Computed values

r²SCAN+rVV10 run on CsPaTe3 (Pm-3m, #221) finished: mean atomic volume = 41 Å^3/atom
r²SCAN run on Ca2Al3O6 (I-43m, #217) finished: mean atomic volume = 16 Å^3/atom
GGA-PBE run on SrCeN2 (R-3m, #166) finished: mean atomic volume = 17 Å^3/atom; vs experiment: volume = 17.00 Å³/atom (diffraction)
r²SCAN+rVV10 run on Ba2MnBi2 (Ibam) finished: mean atomic volume = 38 Å^3/atom
r²SCAN+rVV10 run on Na3In2Bi2Sb (Cmcm, #63) finished: mean atomic volume = 31 Å^3/atom
r²SCAN run on Rb(ClO4)Ne (Cmcm, #63) finished: mean atomic volume = 18 Å^3/atom
GGA-PBE run on K3SbO4 (P2/c, #13) finished: mean atomic volume = 17 Å^3/atom
r²SCAN run on CeTa3O9 (Ima2) finished: mean atomic volume = 14 Å^3/atom; vs experiment: CeTa3O9 (C2/m): volume = 12.00 Å³/atom (diffraction)